{"formula": "tetragonal B4Ir4Pu", "sg": "P42/n", "xc": "r2SCAN meta-GGA", "volume [Å³ per atom]": 12.8}
{"formula": "ilmenite-type TiSnO3", "sg": "R-3", "xc": "r2SCAN meta-GGA", "volume [Å³ per atom]": 16.1}
{"formula": "PdAgZn2", "sg": "Fm-3m", "xc": "r2SCAN meta-GGA", "volume [Å³ per atom]": 14.7}
{"formula": "rhombohedral Br2CDy2", "sg": "R-3m", "xc": "optB86b-vdW", "volume [Å³ per atom]": 23.4}
{"formula": "orthorhombic HfLu2O5", "sg": "Imm2", "xc": "r2SCAN meta-GGA", "volume [Å³ per atom]": 13.1}
{"formula": "monoclinic F7LaPbSn", "sg": "Cm", "xc": "r2SCAN meta-GGA", "volume [Å³ per atom]": 15.8}
{"formula": "orthorhombic NbS8TaW2", "sg": "Pmm2", "xc": "r²SCAN+rVV10", "volume [Å³ per atom]": 18.9}
{"formula": "tetragonal CuIKr", "sg": "P4/nmm", "xc": "r²SCAN+D4", "volume [Å³ per atom]": 33.6}
{"formula": "trigonal CuSe2Y", "sg": "P3m1", "xc": "r2SCAN meta-GGA", "volume [Å³ per atom]": 23.1}
{"formula": "D022 MoNi3", "xc": "r2SCAN meta-GGA", "volume [Å³ per atom]": 11.6, "observed": "MoNi3 (Pmmn): volume = 11.90 Å³/atom (diffraction)"}
{"formula": "AcPdSi3", "sg": "I4mm", "xc": "r2SCAN meta-GGA", "volume [Å³ per atom]": 19.3}
{"formula": "triclinic Cl2Fe3O10Si4", "sg": "P-1", "xc": "r²SCAN+U+rVV10", "volume [Å³ per atom]": 12.2}